First-principles data

GGA-PBEsol predicts that tungsten diphosphide [No. 12] (-0.5% biaxial strain parallel to (010)) has a V/N of 14.4 Å^3/atom. Experimentally, unstrained WP2 (C2/m) has a volume of 14.60 Å³/atom (diffraction).

GGA-PBE gives Hf2S3O [No. 4] (-1.6% biaxial strain parallel to (100)) an a-axis lattice constant of 5.949 Å, a b-axis lattice constant of 5.887 Å, a c lattice constant of 6.495 Å, a density ρ of 6.882 g/cm^3, a ⟨dNN⟩ of 2.293 Å and a shortest O–neighbor distance in the first coordination shell of 2.099 Å.

r2SCAN meta-GGA predicts that Pr2CdTiO6 [No. 225] (using the Pr2CoTiO6 cell parameters) has a density of states at the Fermi energy of 1.931 states/eV per atom, a degree of spin polarisation around EF of 96.38 % and a maximum local spin moment of 2.035 μ_B.

GGA-PBEsol predicts that nordenskiöldine (CaB2SnO6) (3 GPa) has a hole effective mass (harmonic mean over directions) of 2.380 m₀.

DFT-LDA predicts that CaH12O6Br2 [No. 150] has a calculated lowest direct bandgap of 4.347 eV.

SevenNet-l3i5 (machine-learned potential) gives carbon dioxide [No. 136] a relative energy E_rel (reference: P6422 structure) of 535.7 meV per atom.

MS2 predicts that LiPt7 [Fm-3m] has a N(E) within ~0.2 eV of EF of 1.054 states/eV per atom.

GGA-PBE gives brookite TiO2 [Pbca] (+3% biaxial strain in the (100) plane, other dimensions held) a ⟨dNN⟩ of 1.879 Å, a shortest Ti–neighbor distance in the first coordination shell of 1.865 Å and a d_max from Ti to its first coordination shell of 2.204 Å.

r2SCAN meta-GGA predicts that CsCl-type LiHg [No. 221] (remark: without LO-TO splitting) has an ω_max(Γ) of 261 cm^-1.

GGA-PBEsol gives KBiTi2O6 [No. 123] a V/N of 11.8 Å^3/atom.

r2SCAN meta-GGA gives thallium bismuth sulfide [No. 166] a calculated lowest direct bandgap of 0.656 eV. Experimentally, it has a band gap of 0.4 eV.

MACE-MPA-0 (machine-learned potential) gives cubic perovskite lanthanum aluminate (ε_[110] = +3%, uniaxial) a V/N of 11.3 Å^3/atom. When unstrained LaAlO3 (Pm-3m) is measured, the volume is 11.11 Å³/atom (diffraction).